Simulation summary

Crystal  Symmetry  System  Theory  Result  measured
trigonal MnCoSeTe  P3m1, trigonal  uniaxial strain ε = +1.5% along [0001]  DFT-PBEsol  theoretical band gap 0.00 eV  -
PdInSn  Amm2  -  DFT-PBE  mean Fermi velocity 8.421 10⁵ m/s  -
tetragonal Ba₂ZrTiO₆  P4mm, tetragonal  biaxial ε_∥ = -3.6%, (001) plane  DFT-PBE  mean electron mass 0.72 electron masses  -
tetragonal PbHg₃SeTe₃  P4/mmm, tetragonal  at p = 6 GPa  DFT-PBEsol  theoretical band gap 0.00 eV  -
AgAuB2C2  P-3m1  -  vdW-DF-cx  theoretical band gap 0.00 eV  -
rhombohedral Mg₄CdS₅  R3m, rhombohedral  -  DFT-r2SCAN  energy of formation -1.48 eV per atom  -
cubic magnesium stannide  -  at p = 1.5 GPa  DFT-r2SCAN  volume 24.9 Å³ per atom  Mg2Sn (Fm-3m) at ambient pressure: volume 25.73 Å³/atom (diffraction)
monoclinic In₂GeSiO₇  Pm, monoclinic  same cell size and shape as Y₂GeSiO₇  DFT-PBE  mean distance to the nearest neighbour 1.778 Å; mean distance from the In site to its 7 nearest neighbours 2.384 Å  -